| compound | space group | case | experiment | theory | remark | volume [Å³ per atom] |
|---|---|---|---|---|---|---|
| Mg2RuGa | #44 | - | - | GGA-PBEsol | - | 16 |
| zinc-blende MgSe | F-43m | -0.8% biaxial strain in the (001) plane | - | PET-OMat-S+D3(BJ) (machine-learned potential) | - | 26 |
| LiTlO | #166 | - | - | vdW-DF3-opt1 | - | 15 |
| AgAuO2 | #47 | - | - | r²SCAN | - | 15 |
| MnCr2Se4 | P-1 | -1% biaxial strain in the (001) plane | - | r²SCAN | doubtful | 20 |
| TiPdGe | #189 | - | volume = 15.52 Å³/atom (293 K, diffraction) | GGA-PBEsol | - | 15 |
| wurtzite BeO | P63mc | - | volume = 6.90 Å³/atom (diffraction) | PET-OMat-S+D3(BJ) (machine-learned potential) | - | 7 |
| Hf4IrAu | #123 | +2% uniaxial strain along [001] | - | GGA-PBEsol | - | 19 |
| V5In | #65 | - | - | HSE | - | 14 |
| TiIrPtNi | #47 | - | - | r²SCAN | - | 14 |
| Pt4Si3Ge | #160 | - | - | GGA-PBEsol | - | 15 |
| Pb3HgSn2Te6 | #38 | - | - | PET-OMAD-S (machine-learned potential) | - | 32 |
| LuNi2B2C | #139 | +1.5% uniaxial strain along [001] | - | SCAN | - | 10 |
| Cu3GeN | Pm-3m | - | - | N12 | - | 12 |
| Cu2ZnSiS2Te2 | #5 | -0.75% biaxial strain in the (001) plane | - | HSE | - | 22 |
| MnS2 | #166 | - | MnS2 (Pa-3): volume = 18.76 Å³/atom (diffraction) | rVV10 | - | 20 |